Calculated properties

When potassium chloride is calculated with AM05, the volume per atom is 32 Å3/atom. As measured, it has a volume of 31.08 Å³/atom (298 K, diffraction). We ran PET-OMat-S (machine-learned potential) on FeZn₂Al₃Ga₃ [No. 189] and found that its volume per atom is 16 Å3/atom. We ran SevenNet-0+D3(BJ) (machine-learned potential) on RbKZnSi [Amm2] and found that its volume per atom is 31 Å3/atom. We ran DFT-HSE06 on Nb₆TeSe [No. 200] and found that its volume per atom is 17 Å3/atom. When ZnYInGeN₄ [No. 5] is calculated with DFT-r2SCAN, the volume per atom is 14 Å3/atom. We ran DFT-PBEsol on NaFeP [No. 129] and found that its volume per atom is 16 Å3/atom. When BaSrPtO₃ [No. 12] is calculated with MACE-MPA-0 (machine-learned potential), the volume per atom is 17 Å3/atom. We ran MACE-MPA-0 (machine-learned potential) on Sc₂Mn₂SiGe [No. 31] (remark: not the ground state) and found that its volume per atom is 16 Å3/atom. We ran DFT-HSE06 on Mg3CdSe4 [P-43m] and found that its volume per atom is 27 Å3/atom. When Pd₆TeS₅ [No. 155] is calculated with DFT-PBEsol, the volume per atom is 17 Å3/atom. We ran PET-MAD-S 1.6 (machine-learned potential) on GaAl2B2P5 [Imm2] and found that its volume per atom is 17 Å3/atom. When Ta₃NbCr₈ [No. 115] is calculated with DFT-r2SCAN, the volume per atom is 14 Å3/atom. We ran r2SCAN+D3(BJ)-ATM on Ti3Ge [Cmcm] and found that its volume per atom is 16 Å3/atom. We ran DFT-r2SCAN on Rb₂Al₂As₂O [No. 2] and found that its volume per atom is 24 Å3/atom. We ran DFT-r2SCAN on Zr₅Ni₃ [No. 115] and found that its volume per atom is 18 Å3/atom. We ran DFT-r2SCAN on Hf2CuNi5 [Pmm2] and found that its volume per atom is 13 Å3/atom. When K2CaSn2S4 [C2/m] is calculated with DFT-HSE06, the volume per atom is 32 Å3/atom. When LaGa₃ [No. 12] is calculated with DFT-r2SCAN, the volume per atom is 22 Å3/atom. When Ga₃As₂N [No. 36] is calculated with PET-MAD-S 1.6 (machine-learned potential), the volume per atom is 18 Å3/atom. When Sc₂Pt₂Pd₂ZnCd [No. 115] is calculated with DFT-PBEsol, the volume per atom is 16 Å3/atom. When Na₅HCl₄ [No. 139] is calculated with DFT-PBEsol, the volume per atom is 21 Å3/atom. We ran DFT-PBEsol on SrZnIn₃ [No. 42] and found that its volume per atom is 25 Å3/atom. When Ge₅Se₆ [No. 12] is calculated with PET-OMat-S (machine-learned potential), the volume per atom is 23 Å3/atom. When Zr2TaVGe2 [Immm] is calculated with PET-OMAD-S (machine-learned potential), the volume per atom is 17 Å3/atom.